Computed values

crystal & symmetry & case & theory & remark & calculated energy band gap [eV] & lab value \\
\hline
Ca3Ga2Ge4 (010) surface & #12 & 8.2 Å film & HISS & - & 0.00 & - \\
Cs2Ga3 (101) surface & #139 & 17.3 Å film & DFT-PBEsol & - & 0.00 & - \\
CsBeBr3 (010) surface & #36 & 14.2 Å film & TM & doubtful: the cells may differ in a second way, such as a distortion that only some of them made, so their differences needn't come from the stated change & 4.64 & - \\
Hf3Zr6N (010) surface & #36 & 8.4 Å film & DFT (LDA) & - & 0.00 & - \\
Li3LaAs2 (10-10) surface & #164 & 11.2 Å film & HSE12s & - & 0.72 & - \\
Ba4Bi2O (100) surface & #107 & 13.0 Å film & DFT-PBEsol & - & 0.00 & - \\
Pt3Al2 & P63/mmc & (10-10) surface, 9.3 Å film & DFT-PBEsol & - & 0.00 & - \\
Sc2AlSi2 & P4/mbm & (100) surface, 19.6 Å film & DFT-r2SCAN & - & 0.00 & - \\
ZrNb2C3 & Immm & (010) surface, 6.8 Å film & HSE12s+SOC & - & 0.00 & - \\
In2Al2As2PSb & #8 & - & DFT-HSE06 & - & 0.85 & - \\
Pd4Cu3Ga2 (10-10) surface & #164 & 10.9 Å film & DFT-HSE06 & - & 0.00 & - \\
AgAl3 & #129 & - & HISS & - & 0.00 & - \\
VNbO4 (001) surface & #88 & 10.1 Å film & DFT-HSE06 & - & 2.19 & - \\
MnFe2F8 & I-42m & (101) surface, 8.7 Å film & DFT-HSE06 & not the ground state & 2.72 & - \\
alpha-polonium (110) surface & - & 11.7 Å film & r²SCAN+SOC & - & 0.00 & bulk Po (Pm-3m): band gap = 0 eV (metallic, no gap) \\
ScPdSi (11-20) surface & #187 & 8.4 Å film & r²SCAN+SOC & - & 0.00 & bulk ScPdSi (Pnma): band gap = 0 eV (a metal, no gap) \\
LuBiO3 (100) surface & #62 & 6.1 Å film & r²SCAN+D3(BJ) & - & 2.90 & - \\
Nb4NiP (101) surface & #124 & 3.8 Å film & HISS & - & 0.00 & - \\
MnFe3PtPd (110) surface & #25 & 8.5 Å film & DFT-r2SCAN & - & 0.00 & - \\
Mg2In7 & P-31m & (0001) surface, 14.4 Å film & DFT-HSE06 & - & 0.00 & - \\
Nb2W4Mo3 & P-3m1 & - & DFT-HSE06 & - & 0.00 & - \\
Sc2AgGa2 (100) surface & #127 & 6.7 Å film & vdW-DF3-opt2 & - & 0.00 & - \\
CaMgPd & #62 & - & DFT-PBEsol & - & 0.00 & - \\
Zr2Ru3PdSi3 & Amm2 & (010) surface, 10.9 Å film & DFT-PBEsol & - & 0.00 & - \\